| Crystal | Space group | System | experiment | Method | Remark | Theoretical band gap [eV] |
|---|---|---|---|---|---|---|
| Zn₃La₂Mg | P4/mmm, #123 | - | - | DFT-HSE06 | doubtful: it relaxed to a cell whose proportions differ from the given one's by over 8% | 0.0 |
| arsenopyrite-type FeAsSe | - | (010) facet, slab thickness = 8.7 Å | bulk FeAsSe (arsenopyrite type, P21/c): band gap 0.6 eV (ceramic, thermal gap, from resistivity at 600-900 K, resistivity vs temperature) | DFT-r2SCAN | - | 0.0 |
| GaIn₄PAs₄ | Cm, #8 | (010) facet, slab thickness = 6.3 Å | - | HISS | - | 1.2 |
| Sn₂CdPbS₄ | Pm, #6 | 2D sheet, 1-layer-thick film | - | HISS | - | 1.0 |
| Mn4Co3Ni | P4/mmm | - | - | PBEsol+DMFT | - | 0.0 |
| Zn₃Au₂Sc₂ | C2/m, #12 | (100) facet, slab thickness = 13.2 Å | - | DFT-HSE06 | - | 0.0 |
| BiZr | P4/nmm, #129 | (001) facet, slab thickness = 12.6 Å | - | DFT (LDA) | - | 0.0 |
| BaSr2V2O8 | R3m | - | - | DFT-HSE06 | - | 5.4 |
| CdO | I4/mcm, #140 | (100) facet, slab thickness = 7.6 Å | bulk CdO (Fm-3m): optical gap 2.1 eV (mostly optical values, may exceed electronic gap) | DFT (LDA) | doubtful: the gap is so narrow that the bands may be crossed or inverted | 0.1 |
| TaSe₂ | Cmcm, #63 | - | TaSe2 (phase not stated): band gap 0 eV (a metal, no gap) | rev-vdW-DF2 | - | 0.0 |
| Pd₂La₂PAsO₂ | P4mm, #99 | - | - | PBEsol+DMFT | - | 0.0 |
| Tl4InI5 | - | (010) film, about 10 Å thick, with Au for the outermost In | - | DFT (LDA) | - | 1.3 |
| W₈Nb₂Ta | C2/m, #12 | (110) facet, slab thickness = 9.3 Å | - | HSEsol | - | 0.0 |
| AgYSSe | R3̄m, #166 | - | - | r²SCAN+D3(BJ) | - | 2.0 |
| GaAgPd₂ | P4/mmm, #123 | (110) facet, slab thickness = 8.2 Å | - | DFT-PBEsol | - | 0.0 |
| Ag3Al | P-6m2 | (11-20) surface, 8.7 Å film | - | HISS | - | 0.0 |
| elpasolite NiNaRb₂F₆ | - | - | - | DFT-PBEsol | - | 0.0 |
| Sr₂GeAs₂ | P2₁/c, #14 | - | - | DFT-PBEsol | - | 0.5 |
| orthorhombic VBaS₃ | - | - | - | DFT-HSE06 | doubtful | 0.3 |
| Co₂TeO₃Cl₂ | P2₁/m, #11 | 2D sheet, 2-layer stack | - | HISS | - | 4.1 |
| Zr2SSe3 | Pmn21 | sheet, 4 layers | - | rVV10 | - | 0.3 |
| CoCuSn6 | R-3 | - | - | DFT-HSE06 | - | 0.0 |
| PdTe | R3m | - | PdTe (P63/mmc): band gap 0 eV (a metal, no gap) | vdW-DF-cx | - | 0.0 |
| Au₅Hf | C2/m, #12 | (110) facet, slab thickness = 14.4 Å | - | DFT (LDA) | - | 0.0 |